## MgCdS₂ (#156), -2% uniaxial strain along [1-100]
r2SCAN results
mean ε_trans: 0.710 %

## Rb₂PdF₃Cl (#38)
HISS results
atomic volume: 23.1 Å³/atom

## Cs₃F₂Cl (#164)
r2SCAN results
unit cell dimension a: 4.438 Å
c: 11.10 Å
calculated density: 4.144 g/cm³
average nearest-neighbor distance ⟨dNN⟩: 3.106 Å

## In₂GaP₃ (#156), -2.25% biaxial strain in the (0001) plane
QSGW results
theoretical direct band gap: 1.805 eV

## H (#194)
HSE06+D3 results
theoretical band gap: 9.73 eV
experiment: H2 (solid, P63/mmc): band gap = 15.0 eV (solid molecular hydrogen)

## rutile VO₂
MACE-MPA-0 (machine-learned potential) results
atomic volume: 10.3 Å³/atom
experiment: volume = 9.77 Å³/atom (diffraction)

## SnSi6C (P3m1), at 10 GPa
PET-MAD-S 1.6 (machine-learned potential) results
atomic volume: 17.4 Å³/atom

## IrPtCu (#129)
r2SCAN results
enthalpy of formation: -0.05 eV atom⁻¹

## HfZr₄S₃Se₇ (#156)
HSEsol results
theoretical direct band gap: 1.599 eV

## RuRh₄Ti₅ (#123)
r2SCAN results
remark: without LO-TO splitting
ω_max(Γ): 299 cm^-1

## Ca10MgCd (I4/mmm)
LDA results
DOS near EF (about ±0.4 eV): 1.096 states/eV per atom

## TiGeO₄ (#31)
rev-vdW-DF2 results
remark: doubtful: it includes the strain energy of another functional's geometry
enthalpy of formation: -2.51 eV atom⁻¹

## LaCuS₂ (#156)
r2SCAN+SOC results
theoretical band gap: 1.80 eV

## BiSbTi4O11 (Cm)
BEEF-vdW results
direction-averaged hole mass mh (harmonic mean): 2.135 m_e

## SnBr2I2 (C2/c), at 4.5 GPa
HSE06+D3(BJ) results
min. optical phonon freq. at Γ (imag. as negative): 34.02 cm^-1

## CaRuAs (#187)
SevenNet-l3i5 (machine-learned potential) results
elastic modulus C44: 11.57 GPa
polycrystalline Poisson's ratio ν (Hill average): 0.406
longitudinal sound velocity vl (polycrystalline): 3.925 km s⁻¹
aggregate shear-wave velocity VS: 1.564 km s⁻¹
θD^el: 190.1 K